Simulation summary

compound	symmetry	case	theory	remark	volume [Å³ per atom]	observed
N4 Nb1 Zr3	Pm3̄m, No. 221	-	DFT-LDA	-	11.3	-
As1 F8 P1 Tl2	C2, No. 5	-	PET-MAD-S 1.6 (machine-learned potential)	-	18.3	-
B3 P2 Sb1	P3m1, No. 156	biaxially strained by -1.5% in the (0001) plane	revTPSS	-	13.3	-
Ca1 Ge4 Mn4 Sr1	Cmmm, No. 65	-	PET-OMat-S (machine-learned potential)	-	18.2	-
Cu2CdGeSSe3	Cm	at 2 GPa	r²SCAN	-	21.6	-
As4 Be1 Mg1 Sn2	I4̄, No. 82	-	rSCAN	-	24.8	-
Al1 As3 In3 Sb1	R3m, No. 160	-	GAM	-	30.9	-
Al1 As2 B5 N4	P3m1, No. 156	-	HSE	-	9.1	-
Hg4 S2 Se1 Te1	Pm, No. 6	-	r²SCAN	-	29.2	-
Cs2K2Mg4Sb3As	I4mm	-	r²SCAN	-	33.7	-
trirutile MgBi₂O₆	-	ε_[001] = +3%, uniaxial	AM05	-	13.0	-
La1 Mo2 N6 Y1	Pm, No. 6	-	DFT-LDA	-	15.6	-
fluorite-type PtSn₂	Fm3̄m, No. 225	biaxially strained by +1% in the (111) plane	HSE	-	22.8	unstrained PtSn2 (Fm-3m): volume 22.25 Å³/atom (diffraction)
Be1 Cd2 Te5 Zn2	Imm2, No. 44	-	r²SCAN	-	29.8	-
Hg1 K2 Se4 Si1	I4̄2m, No. 121	-	r²SCAN	-	27.6	-
Al1 B1 N1 P1	Pmm2, No. 25	biaxially strained by -1% in the (010) plane	CHGNet 0.3.0 (machine-learned potential)	doubtful: it relaxed to a cell whose proportions differ from the given one's by over 8%	11.6	-